Simulation summary

According to SevenNet-0 (machine-learned potential), In substituting for Pd (next to 3 Al and 8 Mg) in Mg4Pd2GaAl [P-6m2] (1 in 8) has a substitutional energy of 2.49 eV.

According to r2SCAN+rVV10, a neutral tantalum vacancy (V$_\text{Ta}$) (site 1 of 2) in Ta$_{2}$WSe$_{2}$Te$_{4}$ [P3m1, no. 156] (36-atom supercell, elemental reference states) has a ΔE$_{f}$ of 1.79 eV.

At the PBEsol level, Sc4Co6InGa [P-3m1] shows a compression modulus of 139 GPa.

According to HISS, the (100) surface of RaFAt [P4/nmm, no. 129] (9.6 Å thick) (remark: doubtful: it includes the strain energy of another functional's geometry) has an E$_{surf}$ of 0.32 J/m^2.

According to r2SCAN+D3(BJ)-ATM, Au$_{3}$In$_{4}$Bi$_{3}$ [P3m1, no. 156] has a DOS within ~0.4 eV of E$_{F}$ of 0.387 states/eV per atom.

At the PET-OMat-S (machine-learned potential) level, CdHg$_{4}$SSe$_{4}$ [I$\bar{4}$m2, no. 119] shows a heat of formation of -0.26 eV atom⁻¹.

Measurements on undoped NbS3 (P-1) find a band gap of 1.0 eV (photoconduction edge). At the GW (G0W0 from r2SCAN) level, Ge substituting for S (site 4 of 6) in NbS3-I [P-1] (1 in 24) shows a computed max. energy gap near E$_{F}$ of 0.821 eV and a computed HOMO-LUMO gap of 0.821 eV.

According to HSE06, Pb$_{8}$Se$_{3}$Te$_{5}$ [P2/m, no. 10] has a computed max. energy gap near E$_{F}$ of 0.815 eV and a computed HOMO-LUMO gap of 0.815 eV.

At the PBEsol level, the (110) surface of PtZnIn [F$\bar{4}$3m, no. 216] (8.7 Å thick) shows an electron work function of 4.39 eV.

According to HSE06, Na$_{3}$FeSiCO$_{7}$ [P2$_{1}$/m, no. 11] (remark: not the ground state) has a maximum spin magnetic moment on a single atom of 3.941 Bohr magnetons.

At the M08-HX level, Se substituting for O (site 4 of 4) in BaH2O7Br2 [C2/c] (1 in 14) shows a computed max. energy gap near E$_{F}$ of 6.371 eV and a computed HOMO-LUMO gap of 6.371 eV.

According to N12, a neutral zinc vacancy (V$_\text{Zn}$) (site 3 of 4) in Zn$_{7}$Ga$_{3}$ [P$\bar{1}$, no. 2] (30-atom simulation cell, Ga-rich chemical potentials) (remark: doubtful: it includes the strain energy of another functional's geometry) has a ΔE$_{f}$ of 0.65 eV.

According to PBEsol, a neutral iridium-on-molybdenum antisite defect (Ir$_\text{Mo}$) in MoIr$_{2}$Co [Cmcm, no. 63] (32-atom supercell, elemental reference states) has a ΔE$_{f}$ of 1.55 eV.

At the r2SCAN level, Nb5Cu [P2/m] shows a length of lattice vector a of 4.525 Å, a lattice parameter b of 3.378 Å, a c of 7.052 Å, a theoretical density of 8.588 g/cm3, a nearest-neighbor distance averaged over all atoms of 2.761 Å and a mean interatomic distance between copper and its 8 nearest neighbouring atoms of 2.803 Å.

At the mBEEF level, indium replacing tin (In$_\text{Sn}$) (site 2 of 2) in Sn$_{4}$GeSe$_{10}$ [P$\bar{3}$m1, no. 164] (1/12 substitution) shows a computed max. energy gap near E$_{F}$ of 0.251 eV and a computed HOMO-LUMO gap of 0.000 eV.

At the BEEF-vdW level, the (101) surface of NiAuSn$_{4}$ [P4/mmm, no. 123] (14.9 Å thick) (remark: doubtful: it includes the strain energy of another functional's geometry) shows an E$_{surf}$ of 0.39 J/m^2.

According to r2SCAN, iodine replacing tellurium (I$_\text{Te}$) in BeZn$_{3}$Te$_{4}$ [P$\bar{4}$3m, no. 215] (1/16 substitution) has a length of lattice vector a of 6.034 Å, an average distance from the dopant site to its 4 nearest neighbors of 2.830 Å and a per-atom volume change ΔV/V$_{0}$ of 1.657 %.

According to TM, IrCo [I4$_{1}$/amd, no. 141] has a net magnetization of 0.50 μ_B/atom.

At the LDA+U level, YCu$_{6}$O$_{8}$ [Fm$\bar{3}$m, no. 225] shows a DOS within ~0.4 eV of E$_{F}$ of 0.434 states/eV per atom.

At the r2SCAN+D3(BJ)-ATM level, a neutral K vacancy in KB2TaO6 [Pmn21] (40-atom cell) shows a computed max. energy gap near E$_{F}$ of 4.311 eV and a computed HOMO-LUMO gap of 0.000 eV.

At the r2SCAN+D3(BJ)-ATM level, the (110) surface of Sc$_{3}$RhGa$_{2}$ [P4/mmm, no. 123] (7.0 Å thick) shows an electron work function of 3.92 eV.

At the HSEsol level, Li substituting for Al (site 2 of 2) in Al4Zr2C5 [C2/m] (1 in 12) shows a DOS within ~0.4 eV of E$_{F}$ of 0.200 states/eV per atom.

According to r2SCAN, H6Cu3ZnO6Cl2 [P-3m1] has a computed max. energy gap near E$_{F}$ of 1.271 eV and a computed HOMO-LUMO gap of 1.271 eV.

At the r2SCAN+rVV10 level, the neutral fluorine self-interstitial (F$_\text{i}$) in Na$_{3}$GaF$_{6}$ (sodium hexafluorogallate) [R$\bar{3}$, no. 148] (30-atom supercell, elemental reference states) shows a ΔE$_{f}$ of 0.62 eV.

At the HISS level, the (110) surface of CaScAuTe$_{3}$ [P2$_{1}$/m, no. 11] (10.9 Å thick) shows a computed energy band gap of 1.61 eV.

At the PBEsol level, the (11-20) surface of BaPtAl2 [R3m] (4.4 Å film) shows a DOS within ~0.2 eV of E$_{F}$ of 0.865 states/eV per atom.

Experimentally, Ag2CdSiS4 (Pmn21) has a = 7.957 Å (single crystal, 294 K, single-crystal X-ray diffraction, on the paper's own axes). At the HSE06 level, Ag2CdSiS4 [Pmn21] shows a length of lattice vector a of 7.695 Å, a lattice parameter b of 7.080 Å and a c of 6.612 Å.

At the HISS level, the (100) surface of Cs$_{2}$OsO$_{2}$Cl$_{4}$ [I4/mmm, no. 139] (7.2 Å thick) shows a computed minimum direct band gap of 4.253 eV.

According to PET-MAD-S 1.6 (machine-learned potential), SnSe$_{3}$ [P2$_{1}$/m, no. 11] has a V/N of 28.2 Å^3/atom.

At the AM05 level, a neutral magnesium vacancy (V$_\text{Mg}$) in MgPtAu$_{6}$ [C2/m, no. 12] (supercell of 32 atoms) shows a DOS within ~0.4 eV of E$_{F}$ of 0.338 states/eV per atom.

At the PBEsol level, the (001) surface of TiTa [P4/nmm, no. 129] (19.3 Å thick) shows an electron work function of 3.36 eV.

At the PBEsol+D3 level, Cs4SrCaMg2Bi4 [I-42m] (remark: doubtful: it includes the strain energy of another functional's geometry) shows a heat of formation of -0.74 eV atom⁻¹.